Calculated properties

Crystal & Symmetry & observed & Functional & Bulk modulus [GPa] \\
\hline
Bi1 Ga1 O8 Sb2 & C2/c & - & DFT-r2SCAN & 145 \\
O4 Sc3 & I$\bar{4}$3m & - & DFT-r2SCAN & 111 \\
Sr4La4Al6WSiO24 & Cmmm & - & DFT-r2SCAN & 195 \\
Al2 O7 Pd2 & C2/m & - & DFT-r2SCAN & 88 \\
B1 W1 & Cmcm & B1 W1 (I41/amd): bulk modulus 381 GPa (powder, radial X-ray diffraction in a diamond anvil cell to 36 GPa) & DFT-PBEsol & 354 \\
O6 S2 Sr1 & R$\bar{3}$ & - & DFT-r2SCAN & 48 \\
Li3Ti4O8 & Pmm2 & - & DFT-r2SCAN & 169 \\
Bi3 Rb2 Tl1 & P$\bar{3}$m1 & - & r²SCAN+rVV10 & 20 \\